Calculated properties

When cubic potassium tantalate is calculated with PET-OMAD-S+D3(BJ) (machine-learned potential), the volume is 12.5 Å³ per atom. In experiments on KTaO3 (Pm-3m), the volume is 12.69 Å³/atom (298 K, diffraction).

When WRuCo6 (P-6m2) is calculated with PBEsol, the volume is 11.0 Å³ per atom.

We ran PBE on LiAgH₂ (Pmn2₁) and found that its volume is 10.6 Å³ per atom.

When BiSbSeTe₂ (Cm) is calculated with PBE+D3(BJ), the volume is 30.7 Å³ per atom.

We ran PBEsol on BiScH₆ (Fm3̄m) and found that its volume is 16.6 Å³ per atom.

When Zr₄Fe₆AlSb (P3̄m1) (no spin) is calculated with PBEsol, the volume is 14.6 Å³ per atom.

When ordered Ge₀.₉₃₇₅Si₀.₀₆₂₅ (P3m1) (-1.2% biaxial strain in the (0001) plane) is calculated with PBE, the volume is 23.3 Å³ per atom.

When ordered Hg₀.₈Zn₀.₂Se (R3m) (+1% biaxial strain in the (0001) plane) is calculated with PBEsol, the volume is 28.0 Å³ per atom.

When ordered In₀.₇₅Ga₀.₂₅P (P4̄3m) is calculated with MACE-MPA-0 (machine-learned potential), the volume is 25.2 Å³ per atom.

We ran LDA on Cd₃ZnSeTe₃ (R3m) (at 1.5 GPa) and found that its volume is 29.5 Å³ per atom.

We ran PBE on delta-Al₃Ni₂ (P3̄m1) (-0.8% uniaxial strain along [0001]) and found that its volume is 13.8 Å³ per atom.

When AuAgZn₆ (R3̄m) is calculated with PBE, the volume is 15.6 Å³ per atom.

We ran r2SCAN on SC16 gallium arsenide (at 6 GPa) and found that its volume is 19.6 Å³ per atom. Measurements on GaAs (F-43m) at ambient pressure find a volume of 22.59 Å³/atom (diffraction).

We ran AM05 on BiTaSe₄ (Cmmm) and found that its volume is 28.2 Å³ per atom.

When ordered AlTe₀.₅Se₀.₅ (P6₃mc) is calculated with r2SCAN+D3(BJ), the volume is 28.0 Å³ per atom.

We ran SevenNet-0 (machine-learned potential) on VSi₃ (Pm3̄n) and found that its volume is 13.5 Å³ per atom.

We ran PET-OMAD-S (machine-learned potential) on PZT 50/50 (I4mm) (-2% biaxial strain in the (100) plane) and found that its volume is 13.0 Å³ per atom.

When TlAsGe₂N₄ (I4̄) is calculated with MACE-MPA-0 (machine-learned potential), the volume is 14.3 Å³ per atom.

When SnCdS₂ (P4mm) is calculated with rev-vdW-DF2, the volume is 24.4 Å³ per atom.

We ran PET-OMat-S (machine-learned potential) on Hf₂Zr₂NbN₅ (I4/mmm) (+1% biaxial strain in the (110) plane) and found that its volume is 11.9 Å³ per atom.

When GeSiC2 (P-6m2) (at 8 GPa) is calculated with MACE-MPA-0+D3(BJ) (machine-learned potential), the volume is 12.5 Å³ per atom.

When GeTiO₄ (P2₁/c) is calculated with PBE, the volume is 10.2 Å³ per atom.

We ran PET-OMat-S (machine-learned potential) on AuIn₈Sb (C222) and found that its volume is 27.7 Å³ per atom.

We ran rev-vdW-DF2 on GeSn₂C₂ (R3m) and found that its volume is 17.4 Å³ per atom.

When TiMoN2 (P3m1) is calculated with PBEsol, the volume is 9.6 Å³ per atom.

We ran MACE-MPA-0+D3(BJ) (machine-learned potential) on CuBiPCl (P3m1) (remark: doubtful: it relaxed to a cell whose proportions differ from the given one's by over 8%) and found that its volume is 20.0 Å³ per atom.

When HfTaNb₂N₄ (P2/m) (at 10 GPa) is calculated with PBE, the volume is 10.7 Å³ per atom.

When NaCuTe (P4/nmm) is calculated with PET-OMAD-S (machine-learned potential), the volume is 22.1 Å³ per atom. As measured, it has a volume of 22.73 Å³/atom (diffraction).

We ran PET-OMat-S (machine-learned potential) on CaAl₂ (I4/mmm) and found that its volume is 22.2 Å³ per atom. In experiments on CaAl2 (Fd-3m), the volume is 21.49 Å³/atom (diffraction).

When Ag₄CuAl₅ (P6̄m2) is calculated with PET-MAD-S 1.6 (machine-learned potential), the volume is 15.9 Å³ per atom.

When fcc copper (+0.8% biaxial strain in the (001) plane) is calculated with LDA, the volume is 11.1 Å³ per atom. Experiment gives unstrained Cu (Fm-3m) a volume of 11.58 Å³/atom (diffraction).

When PbSi₅ (P3m1) is calculated with MS2, the volume is 22.7 Å³ per atom.